First-principles data

Formula & Symmetry & System & measured & Functional & Remark & Result \\
\hline
ZrSiC2 & P3m1 & - & - & DFT-PBEsol & - & calculated bandgap 1.03 eV \\
NiO (nickel oxide) & - & 2D sheet, isotropic in-plane strain of -1% & - & MS2 & - & magnetization M 0.55 Bohr magnetons per atom \\
Na2O (sodium oxide) & No. 224 & - & - & PBEsol+D3 & - & elastic stiffness c11 22.21 GPa; elastic stiffness c12 33.55 GPa; elastic stiffness c44 12.43 GPa \\
Cd2Mg6S5Se3 & P3m1 & -1.5% biaxial strain in the (0001) plane & - & PBE+D3(BJ) & - & electron effective mass 0.22 m_0 \\
SnSiO4 & Cc & +2.4% uniaxial strain along [010] & - & DFT-PBEsol & doubtful & direction-averaged hole mass mh (harmonic mean) 4.650 m_0 \\
Pb3CdSe2Te2 & No. 160 & +1.5% [11-20]/[1-100] shear strain & - & DFT-PBE & doubtful & electron effective mass 0.18 m_0 \\
Al2AsBi & No. 156 & - & - & PET-MAD-S 1.6 (machine-learned potential) & without LO-TO splitting & highest Γ-point phonon frequency 347 cm^-1 \\
HfNb7C2N6 & No. 25 & 15 GPa & - & DFT-PBE & - & volume 10.5 Å³ per atom \\
Li8VO6 (lithium vanadium oxide) & No. 148 & - & - & DFT-PBE & doubtful & electronic density of states near the Fermi level (within about 0.4 eV) 0.234 states/eV per atom; degree of spin polarisation around EF 99.74 % \\
Pb3GeSn2 & No. 44 & biaxial ε∥ = +4.5%, (010) plane & - & DFT-r2SCAN & - & a-axis length 4.897 Å; unit-cell parameter b 13.62 Å; cell parameter along the c axis 6.934 Å; density 6.692 g cm⁻³; average nearest-neighbor distance 2.859 Å; shortest Sn–neighbor distance in the first coordination shell 2.964 Å \\
CuAl intermetallic & No. 221 & - & CuAl (C2/m): volume = 14.03 Å³/atom (diffraction) & PET-OMat-S (machine-learned potential) & - & volume 13.2 Å³ per atom \\
Bi2S3 & R-3m & +1.5% biaxial strain in the (0001) plane & unstrained Bi2S3 (Pnma): band gap = 1.3 eV (298 K) & rev-vdW-DF2 & - & calculated bandgap 0.47 eV \\
Cd5S4Se & No. 44 & - & - & DFT-PBEsol & - & volume 25.5 Å³ per atom \\
Al4PAs3 & No. 25 & - & - & SCAN & - & electron effective mass 0.31 m_0 \\
skutterudite LaRu4P12 & - & biaxial ε∥ = -1%, (001) plane & - & optB88-vdW & - & volume 15.8 Å³ per atom \\
In3Ga2AsSb4 & No. 160 & - & - & DFT-PBE & - & enthalpy of formation -0.15 eV atom⁻¹ \\
chalcopyrite MgSiN2 & I-42d & - & - & DFT-PBE & - & volume 10.8 Å³ per atom \\
SrBaPb2S6 (strontium barium lead sulfide) & No. 121 & 1 GPa & - & DFT-PBEsol & - & volume 27.2 Å³ per atom \\
Ca2ZrTiO6 (calcium zirconium titanium oxide) & No. 123 & - & - & SevenNet-l3i5 (machine-learned potential) & - & enthalpy of formation -3.04 eV atom⁻¹ \\
ZrWC & Ima2 & - & - & r2SCAN+rVV10 & - & electronic density of states near the Fermi level (within about 0.4 eV) 0.445 states/eV per atom \\
Pb5C4Ge & No. 156 & 3 GPa & - & WC & - & electronic density of states near the Fermi level (within about 0.2 eV) 0.225 states/eV per atom \\
CuAu-I-type Ga2AsSb & - & - & - & DFT-r2SCAN & - & bulk modulus 61 GPa \\
Ge2ZrTiO6 & No. 25 & - & - & DFT-r2SCAN & - & calculated bandgap 1.84 eV \\
Mg3InAlO6 (magnesium indium aluminum oxide) & No. 160 & - & - & DFT-PBEsol & - & direction-averaged hole mass mh (harmonic mean) 3.484 m_0 \\
Zn2TiSnO6 (zinc titanium tin oxide) & No. 146 & - & - & DFT-PBEsol & - & a-axis length 5.190 Å; cell parameter along the c axis 13.82 Å; density 6.078 g cm⁻³; average nearest-neighbor distance 1.953 Å; shortest Zn–neighbor distance in the first coordination shell 1.965 Å; distance from Zn to its farthest first-shell neighbor 2.237 Å \\
ZrNi4P2 & P42/mnm & - & - & DFT-PBE & - & enthalpy of formation -0.82 eV atom⁻¹ \\
Rh & - & - & a = 3.804 Å (fcc) & DFT-PBEsol & - & average nearest-neighbor distance 2.681 Å; a-axis length 3.792 Å; average distance from the Rh site to its 12 nearest neighbors 2.681 Å \\
Al2Pb & I4/mmm & - & - & PET-OMAD-S (machine-learned potential) & doubtful: it relaxed to a cell whose proportions differ from the given one's by over 8%; without LO-TO splitting & highest Γ-point phonon frequency 227 cm^-1 \\
Na4BrCl3 & No. 221 & - & - & DFT-PBEsol & - & volume 22.9 Å³ per atom \\
1T-HfS2 & No. 164 & - & - & DFT (LDA) & - & softest optical mode frequency at q = 0 (negative if unstable) 153.9 cm^-1 \\
VOCl & - & 2D sheet, isotropic in-plane strain of +2% & - & WC & - & electronic density of states near the Fermi level (within about 0.2 eV) 0.851 states/eV per atom; degree of spin polarisation around EF 100 %; max. atomic spin moment ms 1.826 μB \\
Zr2TiNiSi4 (zirconium titanium nickel silicide) & No. 6 & - & - & DFT-r2SCAN & - & volume 15.4 Å³ per atom \\